{"formula": "chalcopyrite CdGeP₂", "sg": "I4̄2d, no. 122", "xc": "revPBE+D3", "formation energy [eV/atom]": -0.05, "observed": "formation enthalpy = -0.252 eV/atom"}
{"formula": "CoCO3", "sg": "R-3c", "xc": "r2SCAN", "isotropic shear modulus [GPa]": 60.8, "isotropic Young's modulus [GPa]": 159, "elastic constant C11 [GPa]": 267, "elastic constant C13 [GPa]": 86.1, "elastic constant C33 [GPa]": 162, "elastic constant C44 [GPa]": 54.8}
{"formula": "trirutile NiTa₂O₆", "xc": "rev-vdW-DF2", "calculated band gap [eV]": 1.34}
{"formula": "PtTe", "sg": "R-3m", "xc": "rVV10", "volume [Å³/atom]": 24.6, "observed": "volume = 22.65 Å³/atom (diffraction)"}
{"formula": "B5 Ba1 K1 O9", "sg": "P2₁/c, no. 14", "xc": "B3LYP", "calculated band gap [eV]": 6.83}
{"formula": "C15 ZrMo2", "sg": "Fd-3m", "xc": "optB86b-vdW", "volume [Å³/atom]": 18.0, "observed": "volume = 17.92 Å³/atom (diffraction)"}
{"formula": "B4 Cr3", "sg": "Immm, no. 71", "xc": "r2SCAN+D4", "remark": "in its own antiferromagnetic order", "net magnetic moment [μB/atom]": 0.00}
{"formula": "rock-salt SnTe", "sg": "Fm3̄m, no. 225", "xc": "r2SCAN+rVV10", "lattice constant a [Å]": 6.330, "observed": "a = 6.327 Å (β, cubic)"}
{"formula": "m-LaVO₄", "xc": "BLYP", "remark": "the highest of several in any direction", "LO phonon at Γ [cm⁻¹]": 887}
{"formula": "D022 TaPd3", "sg": "I4/mmm", "xc": "r2SCAN0", "volume [Å³/atom]": 14.9, "observed": "volume = 15.01 Å³/atom (diffraction)"}
{"formula": "thenardite-type Ag₂SO₄", "xc": "vdW-DF2", "volume [Å³/atom]": 15.1, "observed": "volume = 13.40 Å³/atom (diffraction)"}
{"formula": "Li1 Ni1 O4 P1", "sg": "Pnma, no. 62", "xc": "LAK", "calculated least direct gap [eV]": 3.43, "observed": "optical gap = 5.1 eV (powder, main absorption edge in diffuse reflectance)"}
{"formula": "Ba3InS4Cl", "sg": "I4/mcm", "xc": "r2SCAN0", "calculated band gap [eV]": 4.90}
{"formula": "chalcopyrite AgFeSe₂", "sg": "I4̄2d, no. 122", "xc": "BEEF-vdW", "spin moment of Fe [μB]": 3.23}
{"formula": "rock-salt PbSe", "sg": "Fm-3m", "xc": "BLYP", "remark": "of the electrons alone, at long wavelengths", "refractive index": 4.23, "birefringence": 0.000, "observed": "refractive index = 4.74 (at 10420 nm)"}
{"formula": "rock-salt LiCl", "sg": "Fm-3m", "xc": "r2SCAN", "elastic constant C33 [GPa]": 60.8, "elastic constant C44 [GPa]": 27.4, "elastic constant C66 [GPa]": 27.4, "observed": "C44 = 24.6 GPa (single crystal, 300 K)"}
{"formula": "B6 Gd1", "sg": "Pm3̄m, no. 221", "xc": "PBE", "formation energy [eV/atom]": -0.46}
{"formula": "monoclinic Fe₄Al₁₃", "xc": "r2SCAN0", "lattice constant a [Å]": 15.577, "lattice constant b [Å]": 8.146, "lattice constant c [Å]": 12.545, "cell angle β [degrees]": 107.49, "observed": "a = 15.495, b = 8.084, c = 12.491 Å (monoclinic, powder XRD, on the paper's own axes)"}
{"formula": "half-Heusler ZrCoSb", "sg": "F4̄3m, no. 216", "xc": "LDA", "bulk modulus [GPa]": 160, "observed": "bulk modulus = 135 GPa"}
{"formula": "rock-salt YbSe", "sg": "Fm-3m", "xc": "HSE06+D3", "elastic constant C33 [GPa]": 150, "elastic constant C44 [GPa]": 29.4, "elastic constant C66 [GPa]": 29.4}
{"formula": "MnP-type RhGe", "xc": "r2SCAN", "volume [Å³/atom]": 15.1, "observed": "volume = 15.01 Å³/atom (diffraction)"}
{"formula": "Na2In2GeS6", "sg": "Cc", "xc": "BEEF-vdW", "volume [Å³/atom]": 26.8, "observed": "volume = 25.07 Å³/atom (293 K, diffraction)"}
{"formula": "D-type Er₂S₃", "xc": "LDA", "remark": "4f levels left out", "calculated least direct gap [eV]": 1.10, "observed": "band gap = 2.58 eV (monoclinic, single crystal)"}
{"formula": "rutile CrO₂", "xc": "BLYP", "spin moment of Cr [μB]": 1.77}